First-principles data

formula	symmetry	case	theory	result	experiment
cubic perovskite caesium calcium fluoride	Pm-3m	-	GW (G0W0@PBE)	calculated Eg^dir 10.52 eV	-
tetragonal barium dioxide	I4/mmm	biaxially strained by -2.4% in the (001) plane	PBEsol	lattice parameter a 3.683 Å; cell parameter along the c axis 6.838 Å; ρ 6.063 g/cm^3; average nearest-neighbor distance 1.880 Å; maximum distance from Ba to its first-shell neighbors 2.707 Å; strain perpendicular to the (001) plane 1.272 %	unstrained BaO2 (I4/mmm): a = 3.811, c = 6.822 Å (diffraction); unstrained BaO2 (tetragonal, I4/mmm): density 5.43 g/cm³